{"formula": "Mn2Ir4GaAl", "sg": "P4/mmm", "xc": "DFT-r2SCAN", "volume per atom [Å3/atom]": 13.7}
{"formula": "MgHfPb2O6", "sg": "F-43m", "xc": "DFT-PBEsol", "remark": "doubtful", "orientationally averaged effective hole mass (harmonic average) [m_0]": 1.627}
{"formula": "MoCr4Al", "sg": "F-43m", "case": "+1.5% uniaxial strain along [110], other dimensions held", "xc": "DFT-r2SCAN", "DOS near E_F (about ±0.2 eV) [states/eV per atom]": 0.555, "E(ε) − E(0) [meV atom⁻¹]": 3.415, "axial stress under uniaxial loading (tensile positive) [GPa]": 5.538}
{"formula": "NaGaBi", "sg": "C2/m, monoclinic", "xc": "DFT-r2SCAN", "DOS near E_F (about ±0.2 eV) [states/eV per atom]": 0.073}
{"formula": "Na2SO4", "sg": "Cmcm", "xc": "DFT (LDA)", "remark": "doubtful: it includes the strain energy of another functional's geometry", "formation enthalpy [eV/atom]": -2.10, "measured": "formation enthalpy -330.9 kcal/mol (III, 298 K)"}
{"formula": "Fe₄IrPdGe₂", "sg": "P-4m2, tetragonal", "xc": "DFT-r2SCAN", "remark": "doubtful: it includes the strain energy of another functional's geometry", "formation enthalpy [eV/atom]": -0.08}
{"formula": "ordered Sn₀.₅Si₆.₅Pb", "sg": "P-42m, tetragonal", "xc": "DFT-r2SCAN", "calculated VBM–CBM gap [eV]": 0.00}
{"formula": "NiAs-type TiS", "case": "at 3 GPa", "xc": "DFT-HSE06", "calculated VBM–CBM gap [eV]": 0.00}
{"formula": "Ru3Co2Al5", "sg": "R-3m", "case": "at 6 GPa", "xc": "DFT-r2SCAN", "ΔV/V [%]": -2.653}
{"formula": "Hf2ZrGeS8", "sg": "Cmmm", "xc": "DFT-r2SCAN", "formation enthalpy [eV/atom]": -1.26}
{"formula": "Ta₆Sn₂As", "sg": "P-62m, hexagonal", "xc": "PET-MAD-S 1.6 (machine-learned potential)", "single-crystal elastic constant C44 [GPa]": 77.80, "VRH Poisson's ratio": 0.324, "aggregate compressional wave velocity V_P [km s⁻¹]": 4.155, "transverse sound velocity v_t of the polycrystalline aggregate [km s⁻¹]": 2.120, "Debye temperature Θ_D from the average sound velocity [K]": 268.1}
{"formula": "ScPd2Ga4", "sg": "R-3m", "case": "+1% uniaxial strain along [11-20]", "xc": "PBEsol+DMFT", "highest long-lived on-site d-electron moment in the paramagnetic (PM) phase [Bohr magnetons]": 0.013, "largest equal-time local magnetic moment of any d shell [Bohr magnetons]": 0.781, "quasiparticle mass renormalisation": 1.008}
{"formula": "K2BaCd2Te4", "sg": "C2/m", "xc": "MACE-MPA-0+D3(BJ) (machine-learned potential)", "formation enthalpy [eV/atom]": -0.93}
{"formula": "C₄H₄FN₃O", "sg": "P2₁/c, monoclinic", "case": "at 2 GPa", "xc": "MACE-MPA-0+D3(BJ) (machine-learned potential)", "remark": "doubtful: it relaxed to a cell whose proportions differ from the given one's by over 8%", "volume per atom [Å3/atom]": 9.1, "measured": "C4H4FN3O (P21/c) at ambient pressure: volume 9.46 Å³/atom (150 K, diffraction)"}
{"formula": "TaW₂ReS₈", "sg": "Cm, monoclinic", "case": "+1% uniaxial strain along [001]", "xc": "rev-vdW-DF2", "calculated VBM–CBM gap [eV]": 0.00}
{"formula": "WB", "sg": "I41/amd", "case": "on the lattice of MnB", "xc": "DFT-r2SCAN", "bulk modulus B_0 [GPa]": 788}
{"formula": "Ni₅PdSi₃", "sg": "Amm2, orthorhombic", "xc": "DFT-r2SCAN", "volume per atom [Å3/atom]": 11.4}
{"formula": "LaNi₂In", "sg": "R-3m, rhombohedral", "xc": "DFT-r2SCAN", "DOS near E_F (about ±0.2 eV) [states/eV per atom]": 0.710, "⟨v_F⟩ [10⁵ m/s]": 4.140, "structural energy difference relative to the Pmma form [meV atom⁻¹]": 52.56}
{"formula": "Sc4Ir3", "sg": "R-3m", "case": "+0.5% uniaxial strain along [11-20]", "xc": "vdW-DF2", "calculated VBM–CBM gap [eV]": 0.00}
{"formula": "Y2Cu2S", "sg": "P-6m2", "xc": "DFT-PBEsol", "formation enthalpy [eV/atom]": -0.90}
{"formula": "GeN", "sg": "Pnnm", "xc": "DFT-HSE06", "remark": "doubtful: the cell may not be fully relaxed", "bulk modulus B_0 [GPa]": 85}
{"formula": "C₆H₉N₃S₂", "sg": "P2₁, monoclinic", "xc": "r²SCAN-L", "calculated VBM–CBM gap [eV]": 2.10}
{"formula": "Sc₂S₃", "sg": "Fddd, orthorhombic", "case": "-1.6% uniaxial strain along [001]", "xc": "DFT-HSE06", "calculated minimum direct band gap [eV]": 1.922, "orientationally averaged effective hole mass (harmonic average) [m_0]": 0.420, "E(ε) − E(0) [meV atom⁻¹]": 1.951, "axial stress under uniaxial loading (tensile positive) [GPa]": -1.841, "measured": "unstrained Sc2S3 (Fddd): band gap 2.53 eV (powder, diffuse reflection spectroscopy)"}
{"formula": "C₈H₇BrO₂Ru", "sg": "P-1, triclinic", "case": "at 6 GPa", "xc": "r²SCAN+D3(BJ)", "remark": "without LO-TO splitting", "highest phonon wavenumber at q = 0 (without LO–TO splitting) [1/cm]": 3361}
{"formula": "MnHg₃Se₄", "sg": "P-43m, cubic", "case": "spins alternating (110) planes", "xc": "DFT-PBEsol", "calculated VBM–CBM gap [eV]": 0.00}
{"formula": "Co₇Al", "sg": "Fm-3m, cubic", "case": "+1.5% biaxial strain in the (001) plane", "xc": "AM05", "volume per atom [Å3/atom]": 10.6}
{"formula": "Ti₃Nb₄N₇", "sg": "R-3m, rhombohedral", "case": "at 6 GPa", "xc": "DFT-PBEsol", "calculated VBM–CBM gap [eV]": 0.00}
{"formula": "NaPb₄Ta₃O₁₂", "sg": "Im-3m, cubic", "xc": "DFT-HSE06", "crystal density [g/cm3]": 9.708, "average distance from each atom to its closest neighbor [angstrom]": 2.149, "cell parameter a [angstrom]": 8.157, "average nearest-neighbor distance at the 12-coordinate Pb site [angstrom]": 2.886}
{"formula": "Ge₂H₁₂Al₂N₂", "sg": "P2₁/c, monoclinic", "xc": "rSCAN", "orientationally averaged effective hole mass (harmonic average) [m_0]": 1.493}
{"formula": "CuGaSnSe₄", "sg": "Imma, orthorhombic", "xc": "PET-OMat-S (machine-learned potential)", "remark": "without LO-TO splitting", "highest phonon wavenumber at q = 0 (without LO–TO splitting) [1/cm]": 214}
{"formula": "Ca2MgO3", "sg": "Immm", "xc": "DFT-HSE06", "calculated VBM–CBM gap [eV]": 5.85}
{"formula": "CuCoGe", "sg": "P-62m, hexagonal", "xc": "DFT-PBEsol", "formation enthalpy [eV/atom]": -0.10}